Simulation summary

PtNi₃Ge₂Si₂ (Pm), uniaxial strain ∥ [001]: +2%; LDA; DOS within ~0.2 eV of EF: 0.315 states/eV per atom; E_strained − E_unstrained: 2.124 meV atom⁻¹; uniaxial normal stress (compression negative): 2.663 GPa
Ru2B3 (P63/mmc), +0.5% biaxial strain in the (0001) plane; LDA; DOS within ~0.2 eV of EF: 0.201 states/eV per atom; E_strained − E_unstrained: 0.911 meV atom⁻¹; avg. in-plane stress (+ = tension): 3.225 GPa
HfTaCSi (R3m); PBEsol; mass density: 11.48 g/cm^3; average nearest-neighbor distance: 2.331 Å; cell parameter a: 3.161 Å; c: 20.03 Å; mean bond length between the Ta site and its 3 nearest neighbours: 2.181 Å
Ba5SnO6, sheet, on the lattice of Pb5SnO6; PBE; theoretical minimum direct energy gap: 0.537 eV
orthorhombic LaInO₃; PBE; CBM effective mass: 0.48 mₑ
Sn₃S₅Se (P3m1); PET-OMAD-S+D3(BJ) (machine-learned potential); volume per atom: 21 Å^3/atom
Chevrel-phase Mo₆TlS₈; PBEsol; E_form: -0.7 eV/atom
FeCo₂ (P6̄m2), +1.2% biaxial strain parallel to (0001); PBEsol; ε⊥ (normal to the (0001) plane): 0.125 %
TiNiCu₂Al₈ (P422), -1.2% biaxial strain parallel to (110); EAM (force field); E_strained − E_unstrained: 0.656 meV atom⁻¹; avg. in-plane stress (+ = tension): -0.511 GPa
wurtzite CuI; PBE (remark: without LO-TO splitting); highest optical phonon frequency at Γ: 148 cm-1 [lab value: CuI (zinc blende (gamma), F-43m): highest zone-centre phonon = 133.3 cm⁻¹ (single crystal, 10 K, first-order Raman scattering)]
WSSe, atomically thin sheet, under an in-plane biaxial strain of +1.5%; WC (remark: doubtful); E_vac − E_VBM: 5.8 eV
VGe2Sb (P3m1); LDA; DOS within ~0.4 eV of EF: 0.701 states/eV per atom